Computed values

Mn$_3$Al [Fm$\bar{3}$m] | SevenNet-l3i5 (machine-learned potential) (remark: not the ground state) | average volume per atom 11.6 Å3/atom
ordered Ta$_{0.5}$Nb$_{0.5}$P [Imm2] | PET-OMat-S+D3(BJ) (machine-learned potential) | bulk elastic modulus 206 GPa
SnGe [P63/mmc], (10-10) surface, 10.0 Å film | PBEsol | electron work function 4.14 eV
InSc$_3$Al$_2$N$_6$ [P3m1], Pb$_{\mathrm{Sc}}$ center (site 2 of 3), 1 in 9 | LDA | net μ$_{spin}$ per cell 0.987 μ_B | maximum atom-resolved spin moment 0.236 μ_B
polar orthorhombic ZrO$_2$, F$_{\mathrm{O}}$ center (3-fold site), 1 in 16 | r²SCAN+D3(BJ)-ATM | calculated largest energy gap near the Fermi level 4.264 eV | calculated energy of the lowest unoccupied state relative to the highest occupied state 0.000 eV [experiment: ZrO2 (phase not stated): band gap = 5.8 eV (gate oxide)]
MnCoNi$_6$ [P4/mmm] | r2SCAN | N(E) within ~0.4 eV of E$_F$ 0.838 states/eV per atom | spin polarisation of the electronic states near the Fermi level -64.19 % | maximum atom-resolved spin moment 3.627 μ_B
WSSe [P$\bar{3}$m1], nanosheet, 4 layers | optB88-vdW | calculated band-gap energy 0.87 eV [experiment: WSSe (P3m1): optical gap = 1.84 eV (film, 1 layer, photoluminescence band centre)]
ordered GeSe$_{0.75}$S$_{0.25}$, nanosheet | MS2 | valence band maximum below the vacuum level 4.70 eV
rock-salt ZrN [Fm$\bar{3}$m] | PBE | N(E) within ~0.2 eV of E$_F$ 0.323 states/eV per atom | mean Fermi speed 10.45 10⁵ m/s
BiRuO3 [R3c], Sn substituting for Bi, 1 in 6 | RPBE (remark: doubtful: it includes the strain energy of another functional's geometry) | substitution energy E$_{sub}$ -0.26 eV
CsO [Immm] | r2SCAN | hole effective mass m$_h$* harmonically averaged over directions 1.693 m₀
ordered WSe$_{0.5}$Te$_{1.5}$ [P3m1], Te$_{\mathrm{Se}}$ (q = 0) center, 24-atom cell, from the pure elements | PET-OMat-S (machine-learned potential) (remark: doubtful: it includes the strain energy of another functional's geometry) | defect formation energy 0.66 eV
Si4Ge3C [P-43m], neutral C-on-Si antisite, 32-atom cell | r2SCAN | N(E) within ~0.4 eV of E$_F$ 0.082 states/eV per atom
(101) SrFe$_2$As$_2$ surface [I4/mmm], 3.8 Å film | r2SCAN (remark: doubtful) | valence band maximum below the vacuum level 4.56 eV
Al3PAs2 [I-4m2] | r2SCAN (remark: doubtful) | m$_e$* 0.33 m₀
NaNbO3 [R3c] | PBEsol | average volume per atom 11.9 Å3/atom [experiment: volume = 11.93 Å³/atom (84 K, diffraction)]
Nb$_3$HfO$_8$ [Immm], F$_{\mathrm{O}}$ center (site 3 of 5), 1 in 16 | optB88-vdW (remark: doubtful: it includes the strain energy of another functional's geometry) | substitution energy E$_{sub}$ 0.27 eV
In$_2$GaSn$_3$ [I$\bar{4}$m2] | r2SCAN | formation energy from the elements 0.12 eV per atom
ordered Sc$_{0.5}$Al$_{0.5}$N [R$\bar{3}$m], C$_{\mathrm{N}}$ center, 1 in 14 | PET-OMat-S (machine-learned potential) | substitution energy E$_{sub}$ 3.72 eV
(110) Fe$_2$CoPd surface [P4/mmm], 3.9 Å film | PBE | avg. NN distance r$_{NN}$ 2.421 Å | height difference between the highest and lowest nuclei in the film 1.956 Å | shortest interatomic distance 2.343 Å
SnGeSe2 [Pmc21] | r2SCAN (remark: doubtful: it includes the strain energy of another functional's geometry) | formation energy from the elements -0.30 eV per atom
(0001) beta-Si$_3$N$_4$ surface [P6$_3$/m], 5.8 Å film | LDA (remark: doubtful: it includes the strain energy of another functional's geometry) | specific surface energy 3.02 J/m2 [experiment: Si3N4 (phase not stated): mean surface energy = 1.8 J/m² (clean powder surface)]
(001) rutile VO$_2$ surface [P4$_2$/mnm], 7.1 Å film | BLYP | electron work function 4.71 eV [experiment: VO2 (P21/c): work function = 4.81 eV]
Ge$_7$Si$_5$ [C2] | PET-OMat-S (machine-learned potential) | G$_{Hill}$ 51.55 GPa | Young's modulus (Voigt–Reuss–Hill average) 124.2 GPa | Voigt-Reuss-Hill Poisson ratio ν$_{VRH}$ 0.204 | Vickers hardness H$_V$ from an empirical formula 7.784 GPa